- niobium tungsten selenide (NbWSe₄) [Cmmm]: LDA (remark: doubtful: it includes the strain energy of another functional's geometry) E_form -0.35 eV atom⁻¹
- SrCd2As2 [P-3m1], -1.2% biaxial strain in the (0001) plane: PET-MAD-S 1.6 (machine-learned potential) cell volume per atom 25.4 Å3/atom
- silver aluminum vanadium oxide (AgAlV₃O₈) [Cm]: PBE+U maximum local spin moment 1.100 μ_B
- CsCl-type MnHg: PBE (remark: not the ground state) magnetic moment per atom 1.97 μB/atom
- wurtzite lithium fluoride: PBE theoretical energy gap 7.39 eV; vs measured: LiF (Fm-3m): band gap 13.6 eV (direct)
- ZrTa [Pm-3m]: PET-OMat-S (machine-learned potential) B0 116 GPa
- ordered Hf₀.₅Zr₀.₅N [P4/mmm]: PET-OMat-S (machine-learned potential) E_form -1.81 eV atom⁻¹
- α-manganese sulfate, alternating spin-up and spin-down (001) planes: r2SCAN+rVV10 (remark: doubtful: it includes the strain energy of another functional's geometry) energy relative to the FM-initialized state -10.69 meV per Mn atom
- ordered Rb₀.₅Li₃.₅CoO₃ [C2/m]: PBE+U cell volume per atom 11.7 Å3/atom
- WSSe [P-6m2], P-6m2 order with 30% unlike pairs: r2SCAN+rVV10 (remark: doubtful: it includes the strain energy of another functional's geometry) total-energy difference E − E(ordered P63mc) 5.633 meV atom⁻¹
- barium hexafluoroplatinate (BaPtF₆) [R-3]: PBE theoretical energy gap 2.62 eV
- intermetallic CoPt [P6₃/mmc]: PET-OMat-S (machine-learned potential) B0 201 GPa
- CrN [I4/mmm]: r2SCAN cell volume per atom 9.0 Å3/atom; vs measured: CrN (Fm-3m): volume 8.92 Å³/atom (diffraction)
- Ga₃AsSb₂ [Imm2], uniaxial strain ε = -2.4% along [100]: B3LYP (remark: doubtful: the step to a band edge, which was taken from another method's bands, may not hold here) theoretical energy gap 0.00 eV
- TiSi₅N₈ [R-3m]: GFN1-xTB (tight binding) θD from the mean sound velocity 1011 K
- zinc-blende aluminum nitride: r2SCAN E_form -1.67 eV atom⁻¹; vs measured: AlN (P63mc): formation enthalpy -318 kJ/mol (298 K, Kubaschewski thermochemical tables)
- intermetallic TiTaMo₂ [P4/mmm]: PBE electronic DOS in a window of about ±0.2 eV centered on the Fermi energy 1.274 states/eV per atom, average band velocity magnitude at EF 4.370 10⁵ m/s, GH 34.67 GPa, polycrystalline Young's modulus (Hill) 98.22 GPa, C11 274.8 GPa, C12 157.7 GPa
- FeAs [P63/mmc], started as wurtzite: PBEsol (remark: not the ground state) electronic DOS in a window of about ±0.2 eV centered on the Fermi energy 1.250 states/eV per atom, average band velocity magnitude at EF 2.409 10⁵ m/s, spin polarisation in the vicinity of the Fermi level -47.43 %, maximum local spin moment 1.538 μ_B, total energy with respect to the P63/mmc structure 430.1 meV atom⁻¹; vs measured: FeAs (MnP type, Pnma): ordered moment 0.51 μB (for Fe, double helix)
- delta-dinickel silicide, uniaxial strain ε = +1% along [100]: PBEsol electronic DOS in a window of about ±0.4 eV centered on the Fermi energy 0.411 states/eV per atom, strain energy 0.648 meV atom⁻¹, uniaxial stress (+ tensile, − compressive) 1.583 GPa
- SrHgPBr [Pmm2], uniaxial strain ε = -2% along [001]: PBE cell volume per atom 31.4 Å3/atom
- Bi2Se3, sheet: r2SCAN valence band maximum below the vacuum level 6.20 eV
- fluorite-type tin dioxide: PBE density 7.330 g cm⁻³, ⟨dNN⟩ 2.230 Å, lattice parameter along the a axis 5.150 Å, average distance from the Sn site to its 8 nearest neighbors 2.230 Å; vs measured: SnO2 (cassiterite, P42/mnm): density 6.9 g/cm³ (specific gravity)
- BaFe2ZrO6 [P4/mmm]: LAK magnetic moment per atom 0.92 μB/atom
- trigonal selenium [P3₂21], pressurized to 1.5 GPa: LDA (remark: doubtful: it includes the strain energy of another functional's geometry) enthalpy with the P3121 phase taken as zero 0.03 meV atom⁻¹